DFT results

Formula  Space group  Case  measured  Method  Remark  Result
TcF6  R-3  -  -  v2-sregTM  -  electronic density of states near the Fermi level (within about 0.2 eV) 1.716 states/eV per atom
ZnCd2Mg3S6  P3m1, no. 156  -  -  HSE06  -  effective mass of electrons 0.25 m₀
Ni3CoPtFe5  P4mm, no. 99  -  -  PBEsol+DMFT  -  largest lasting magnetic moment of any d shell in the paramagnetic regime 2.279 μ_B; instantaneous d-shell moment (maximum over sites) 2.616 μ_B
V2ZrSe6  P-31m, no. 162  -  -  rev-vdW-DF2  -  electronic density of states near the Fermi level (within about 0.2 eV) 0.636 states/eV per atom; degree of spin polarisation around E_F 63.29 %; largest atomic spin magnetic moment 1.086 μ_B
CS2  R-3c  at 1 GPa  -  PET-OMAD-S+D3(BJ) (machine-learned potential)  -  average volume per atom 21.2 Å3/atom
Ba2GeO4  P2_1/c, no. 14  -  -  PBEsol  -  enthalpy of formation -2.60 eV/atom
FeSi-type RuGe  -  -  a = 4.846 Å (FeSi type, x-ray diffraction)  r2SCAN  -  cell length a 4.857 Å; ρ 10.07 g cm⁻³; ⟨d_NN⟩ 2.450 Å
Ni3CoTaZr  Cc, no. 9  -  -  r2SCAN  -  enthalpy of formation -0.23 eV/atom
GaAgSe2  P4_2/m, no. 84  in the unit cell of AgAlSe2  -  r2SCAN  -  modulus of rigidity (Hill average) 4.09 GPa; Hill Young's modulus E_H 10.95 GPa; elastic stiffness coefficient c11 18.06 GPa; elastic stiffness coefficient c12 3.67 GPa; elastic stiffness coefficient c13 6.25 GPa
K4CuAgSbBi  Cm, no. 8  -  -  evGW@r2SCAN  -  theoretical energy band gap 1.97 eV
Al2CoRh  Fm-3m, no. 225  -  -  PBEsol  without LO-TO splitting  top zone-centre optical mode 351 cm⁻¹
R-Nb2O5  C2/m, no. 12  (100) plane strained biaxially by +0.75%  unstrained Nb2O5 (orthorhombic T-phase, Pbam): band gap 3.42 eV (powder, UV-vis spectroscopy)  HSE06  -  theoretical direct band gap 4.591 eV; hole eff. mass (directional harmonic avg.) 1.887 m₀